{"compound": "WAs2O7", "space_group": "P2_1/c, monoclinic", "system": "+2.4% biaxial strain in the (010) plane", "method": "HSE06@PBE", "calculated bandgap [eV]": 4.2}
{"compound": "antifluorite rubidium sulfide", "space_group": "Fm-3m, cubic", "system": "-3% biaxial strain in the (001) plane", "method": "r²SCAN", "strain energy [meV atom⁻¹]": 7.539, "avg. in-plane stress (+ = tension) [GPa]": -1.032}
{"compound": "cubic barium titanate", "space_group": "Pm-3m, cubic", "system": "-2.4% uniaxial strain along [110]", "method": "SevenNet-l3i5 (machine-learned potential)", "lowest ω_opt(Γ) (< 0 if imaginary) [cm^-1]": -253.1}
{"compound": "1T-tin diselenide", "method": "PET-MAD-S 1.6+D3(BJ) (machine-learned potential)", "stiffness matrix element C44 [GPa]": 9.77}
{"compound": "Ga5ScN6", "space_group": "R3, rhombohedral", "method": "r²SCAN", "static dielectric constant": 11}
{"compound": "Zn2NI", "space_group": "P3m1, trigonal", "method": "PET-OMAD-S+D3(BJ) (machine-learned potential)", "Voigt–Reuss–Hill shear modulus [GPa]": 14.24, "Hill-averaged Young's modulus [GPa]": 39.50, "stiffness matrix element C11 [GPa]": 140.1, "stiffness matrix element C12 [GPa]": 51.45, "stiffness matrix element C13 [GPa]": 19.42, "stiffness matrix element C33 [GPa]": 87.07}
{"compound": "ZrPt2NiSi4", "space_group": "Pm, monoclinic", "system": "-2.4% uniaxial strain along [001]", "method": "PET-OMat-S (machine-learned potential)", "strain energy [meV atom⁻¹]": 1.915, "stress along the uniaxial loading direction (positive for tension) [GPa]": -1.649}
{"compound": "α-LiAlO2", "space_group": "R-3m", "system": "+2% biaxial strain in the (0001) plane", "method": "SevenNet-0 (machine-learned potential)", "remark": "without LO-TO splitting", "highest Γ-point phonon frequency [cm^-1]": 642}
{"compound": "BaCaZr2O6", "space_group": "Cmmm, orthorhombic", "method": "r²SCAN+rVV10", "atomic volume [Å^3/atom]": 14}
{"compound": "ordered InAs0.5P0.5", "space_group": "P-4m2, tetragonal", "system": "+2.4% biaxial strain in the (001) plane", "method": "GFN1-xTB (tight binding)", "lowest ω_opt(Γ) (< 0 if imaginary) [cm^-1]": 38.80}
{"compound": "silica (SiO2)", "space_group": "P6_222, hexagonal", "system": "at 10 GPa", "method": "GW (G0W0@PBE)", "calculated lowest direct bandgap [eV]": 8.752, "lab value": "SiO2 (P42/mnm) at ambient pressure: optical gap = 8.75 eV (single crystal, 290 K, optical absorption threshold)"}
{"compound": "InBr", "space_group": "Pm-3m", "method": "PBE", "atomic volume [Å^3/atom]": 32, "lab value": "InBr (Cmcm): volume = 32.67 Å³/atom (diffraction)"}
{"compound": "Pb4Sb2S5Te2", "space_group": "R-3m, rhombohedral", "system": "-0.8% uniaxial strain along [1-100]", "method": "vdW-DF-cx", "atomic volume [Å^3/atom]": 28}
{"compound": "ordered In0.75Ga0.25Te", "space_group": "I422, tetragonal", "method": "MACE-MPA-0 (machine-learned potential)", "atomic volume [Å^3/atom]": 33}
{"compound": "MnFeTe2", "space_group": "P-3m1", "system": "+1% uniaxial strain along [0001], other dimensions held", "method": "PBE", "mean NN distance [angstrom]": 2.678, "shortest Te nearest-neighbour distance [angstrom]": 2.675, "largest Te–ligand distance in the first coordination shell [angstrom]": 2.819}
{"compound": "ordered Hf1.5Ti0.5N", "space_group": "Amm2, orthorhombic", "system": "+2.4% uniaxial strain along [001]", "method": "PBEsol", "calculated bandgap [eV]": 0.0}
{"compound": "Sr4CaMn5O15", "space_group": "P2/m, monoclinic", "method": "PBE+U", "net magnetic moment μ [μB/atom]": 0.1}
{"compound": "Na3SbS4", "space_group": "I-43m", "method": "PBE", "hole effective mass (harmonic mean over directions) [m0]": 1.004}
{"compound": "GaAl5As6", "space_group": "Pmm2, orthorhombic", "system": "+2% uniaxial strain along [010], other dimensions held", "method": "LDA", "average electron effective mass [m0]": 0.16}
{"compound": "zinc-blende BP", "space_group": "F-43m", "system": "+0.75% biaxial strain in the (001) plane", "method": "PBEsol", "remark": "without LO-TO splitting", "highest Γ-point phonon frequency [cm^-1]": 818, "lab value": "unstrained BP (zinc blende, F-43m): highest zone-centre phonon = 794 cm⁻¹ (300 K, Raman scattering)"}
{"compound": "gallium telluride (GaTe)", "system": "2D sheet, +2% uniaxial strain in its plane, at right angles to a shortest lattice vector", "method": "PBEsol+D3(BJ)", "CBM depth below vacuum [eV]": 3.7}
{"compound": "ordered W0.5Mo0.5", "space_group": "R-3m, rhombohedral", "method": "LDA", "DOS within ~0.2 eV of EF [states/eV per atom]": 0.784, "Fermi velocity averaged over the Fermi surface [10⁵ m/s]": 6.907, "energy relative to the Cmmm phase [meV atom⁻¹]": 405.5}
{"compound": "NaFe3O2F6", "space_group": "P2_1/c, monoclinic", "method": "PBE+U", "atomic volume [Å^3/atom]": 12}
{"compound": "B1 indium nitride", "method": "PBE", "density ρ [g/cc]": 8.259, "unit cell dimension a [angstrom]": 4.697, "lab value": "InN (hexagonal, P63mc): density = 6.88 g/cm³ (298 K)"}